Simulation summary

ZrTiO₄ (zirconium titanate) (Pc) (-3.6% biaxial strain in the (010) plane) was studied in LDA, where its conduction-band effective mass equals 2.08 m_e.

Ca₂WTeO₈ (I4̄) was studied in SevenNet-0 (machine-learned potential), where its volume equals 13.7 A^3/atom.

Within r2SCAN, Mg₃BiPAs₂ (P6̄m2) is found to have a volume of 29.4 A^3/atom.

InGa₄P₄Sb (R3m) (+1% uniaxial strain along [0001], other dimensions held) was studied in PBEsol, where its mean NN distance equals 2.409 Å, its shortest In–neighbor distance in the first coordination shell equals 2.503 Å and its longest In–neighbour distance in the first coordination sphere equals 2.557 Å.

Within PBE0, HfSnS₄ (P3̄m1) (-1.2% biaxial strain in the (0001) plane) is found to have a calculated energy band gap of 2.49 eV.

Ni₆CdAlC₂ (P4/mmm) was studied in MACE-MPA-0 (machine-learned potential), where its ΔH_f equals -0.11 eV atom⁻¹.

In₆TeSe₂S₃ (Cm) (-3.6% uniaxial strain along [100]) was studied in r²SCAN+D3(BJ) (remark: doubtful: it includes the strain energy of another functional's geometry), where its elastic strain energy equals 6.144 meV atom⁻¹.

Within LAK, PbCaFe2O6 (P4/mmm) is found to have a net spin moment of 0.80 μB/atom.

Within PBEsol, VWC (Pmn2₁) (+0.8% uniaxial strain along [100]) is found to have a DOS near E_F (about ±0.2 eV) of 0.514 states/eV per atom, an elastic strain energy of 0.934 meV atom⁻¹ and a uniaxial stress (tension positive) of 3.415 GPa.

Within PBE, ScAl3N4 (Cm) (+2% biaxial strain in the (100) plane) is found to have a hole conductivity effective mass (directional harmonic mean) of 2.470 m_e, an elastic strain energy of 8.518 meV atom⁻¹ and an average in-plane stress (tensile positive) of 5.798 GPa.

ScTiIr₄ (F4̄3m) was studied in PBEsol, where its density equals 14.91 g/cm³, its mean NN distance equals 2.715 Å, its cell length a equals 7.267 Å and its avg. NN distance at the Sc site (16 neighbors) equals 3.046 Å.

Sc2InN3 (P-3m1) was studied in PBEsol, where its volume equals 11.6 A^3/atom.

Sc₅InN₆ (P2/m) (-1% uniaxial strain along [010]) was studied in PBE, where its conduction-band effective mass equals 0.28 m_e.

Within PBE, NaYO₂ (sodium yttrium oxide) (I4₁/amd) (on the lattice of NaLuO2) is found to have a calculated energy band gap of 4.42 eV.

Within PBEsol, Pt₆GaAl (P4/mmm) (at 1.5 GPa) is found to have a volume of 14.5 A^3/atom.

Na₂VO₃F (Pnma) was studied in PBE+U, where its net spin moment equals 0.00 μB/atom.

Within PBEsol, an ultrathin sheet of WMoS₄ (+3% uniaxial strain in its plane, at right angles to a shortest lattice vector) is found to have a lateral strain ε_lat (in-plane) of -0.593 %.

Within PBE, cubic perovskite lead titanate is found to have a bulk elastic modulus of 173 GPa. Experiment gives PbTiO3 (P4mm) a bulk modulus of 81.56 GPa.

CuVGe₂O₆ (C2/c) was studied in PBE+U, where its net spin moment equals 0.00 μB/atom.

Within PBEsol, NaLaTi₂O₆ (sodium lanthanum titanate) (I4̄2m) (at 2 GPa) is found to have a cell length a of 5.384 Å, a cell parameter along the c axis of 7.775 Å, a density of 5.212 g/cm³, a mean NN distance of 2.047 Å, a shortest O–neighbor distance in the first coordination shell of 1.940 Å and a longest O–neighbour distance in the first coordination sphere of 1.944 Å.

Within WC, LaCuOS (lanthanum copper oxysulfide) (P4/nmm) (+3% uniaxial strain along [110], other dimensions held) is found to have an elastic strain energy of 7.281 meV atom⁻¹ and a uniaxial stress (tension positive) of 4.592 GPa.

Within PBE, MgCuO₂ (Pm) is found to have a DOS near E_F (about ±0.4 eV) of 0.631 states/eV per atom, a spin polarization around the Fermi energy of -40.83 % and a largest atomic spin magnetic moment of 0.585 Bohr magnetons.

Within PBE+D3(BJ), hexagonal barium iodide is found to have a ΔE (vs. Pnma phase) of 1.62 meV atom⁻¹.

Within r2SCAN, TaReSi (Ima2) is found to have a cell length a of 6.989 Å, a lattice parameter b of 11.52 Å, a cell parameter along the c axis of 6.674 Å, a density of 14.66 g/cm³, a mean NN distance of 2.527 Å and a shortest Re–neighbor distance in the first coordination shell of 2.419 Å. Measurements on TaReSi (Ima2) find a = 7.002, b = 11.614, c = 6.605 Å (orthorhombic TiFeSi-type, diffraction, on the paper's own axes).

Within r²SCANh, Sr₄N₂O (I4/mmm) is found to have a calculated energy band gap of 0.81 eV.

Within LDA, Ga₂AsBr (P6̄m2) is found to have a volume of 28.6 A^3/atom.

Within PBE+D3(BJ), InGaSeTe (Cm) (+1.5% biaxial strain in the (100) plane, other dimensions held) (remark: doubtful: the gap is so narrow that the bands may be crossed or inverted) is found to have a calculated energy band gap of 0.08 eV.

Within rev-vdW-DF2, SnWTe₄ (P6̄m2) is found to have a volume of 28.3 A^3/atom.

In3GaSe4 (P3m1) (-1.2% uniaxial strain along [1-100]) was studied in PBE+D3(BJ), where its cell length a equals 3.930 Å, its cell parameter along the c axis equals 16.64 Å, its density equals 5.407 g/cm³, its mean NN distance equals 2.607 Å, its shortest In–neighbor distance in the first coordination shell equals 2.625 Å and its longest In–neighbour distance in the first coordination sphere equals 2.789 Å.

Ti₂CN (P4/mmm) (+2% biaxial strain in the (001) plane) was studied in MACE-MPA-0 (machine-learned potential), where its elastic strain energy equals 16.14 meV atom⁻¹ and its average in-plane stress (tensile positive) equals 12.50 GPa.

Within PBE, Si₄GeSn₃ (P2) (+2.25% shear strain between [001] and [010]) is found to have a DOS near E_F (about ±0.2 eV) of 0.034 states/eV per atom.

MgCdS₂ (R3m) (-2% biaxial strain in the (0001) plane) was studied in PET-OMat-S (machine-learned potential) (remark: without LO-TO splitting), where its highest phonon wavenumber at q = 0 (without LO–TO splitting) equals 330 cm^-1.